At the r2SCAN level, substitutional Ni on the Co site (Ni(Co)) in Co4IrZr in F-43m, no. 216 (1 of 16 replaced) shows an average DOS within approximately ±0.4 eV of the Fermi level of 1.006 states/eV per atom, a spin polarization near the Fermi level of -56.33 %, a net magnetic moment of the simulation cell (spin only) of 27.1 μB and a highest spin magnetic moment among all atomic sites of 1.797 μB. According to PBEsol, NiAs-type PtSn has a V/N of 20.0 Å^3/atom. Experiment gives it a volume of 19.78 Å³/atom (diffraction). According to MACE-MPA-0 (machine-learned potential), the (010) surface of Pd4CuSn in C2/m (17.2 Å film) has a specific surface energy of 1.30 J m⁻². According to PBEsol, a (001) slab of PbTe2 in Pa-3, no. 205 (11.4-Å-thick slab) has a calculated E_gap of 0.38 eV. At the PBEsol level, a (101) slab of Fe4Hf5Ta in P4/mmm, no. 123 (9.2-Å-thick slab) shows a specific surface energy of 2.85 J m⁻². At the PBEsol level, AcClO in P4/nmm, no. 129 shows an average high-frequency dielectric constant of 4.171, a n_avg (long-wavelength limit, mean over directions) of 2.042 and a refractive index difference n_e − n_o of -0.031. At the r2SCAN level, a (010) slab of Si4Ti2V3 in P2_1/c, no. 14 (6.4-Å-thick slab) shows an average nearest-neighbor distance of 2.443 Å, a slab thickness between the outermost nuclei of 5.281 Å and a shortest interatomic contact of 2.351 Å. At the LDA level, P substituting for Se (site 3 of 3) in MgSe in R3m (1 in 12) shows a net magnetic moment of the simulation cell (spin only) of 0.930 μB and a highest spin magnetic moment among all atomic sites of 0.643 μB. At the PBEsol level, Mn substituting for Ti in corundum-type Ti2O3 in R-3c (1 in 16) shows an average DOS within approximately ±0.4 eV of the Fermi level of 0.493 states/eV per atom, a spin polarization near the Fermi level of -0.82 %, a net magnetic moment of the simulation cell (spin only) of 4.156 μB and a highest spin magnetic moment among all atomic sites of 3.705 μB. According to r2SCAN+SOC, the neutral Zr self-interstitial (Zr(i)) in HfIn2Pd4Zr in P-6m2, no. 187 (32-atom host supercell, chemical potentials taken from the elemental phases) (remark: doubtful: it includes the strain energy of another functional's geometry) has a ΔE_f of 0.90 eV. According to r2SCAN, a (111) slab of vacancy-ordered double perovskite Cl6Cs2Te in Fm-3m, no. 225 (12.0-Å-thick slab) has a specific surface energy of 0.08 J m⁻². According to PBEsol, substitutional Mg on the Zn site (Mg(Zn)) (site 1 of 2) in HgS3Zn2 in R3m, no. 160 (1 of 8 replaced) has a substitution energy of -1.21 eV. According to r2SCAN+rVV10, Ba6Ni2O7Si in P1, no. 1 (dopants far apart) (remark: doubtful: it includes the strain energy of another functional's geometry) has an energy of the pair relative to the two isolated defects of -3.189 eV. According to MVS, substitutional Sr on the La site (Sr(La)) in Al3LaO6 in C2/c, no. 15 (1 of 4 replaced) has a calculated largest energy gap near the Fermi level of 4.695 eV and a calculated energy gap between occupied and unoccupied states of 0.328 eV. At the LDA level, a (100) slab of BiCaIO2 in I4mm, no. 107 (9.9-Å-thick slab) shows an EA of 4.08 eV. According to rev-vdW-DF2, a two-dimensional (2D) nanosheet of NbS2Se2Sn in C2/m, no. 12 (layer count 1) has an electron work function of 5.71 eV.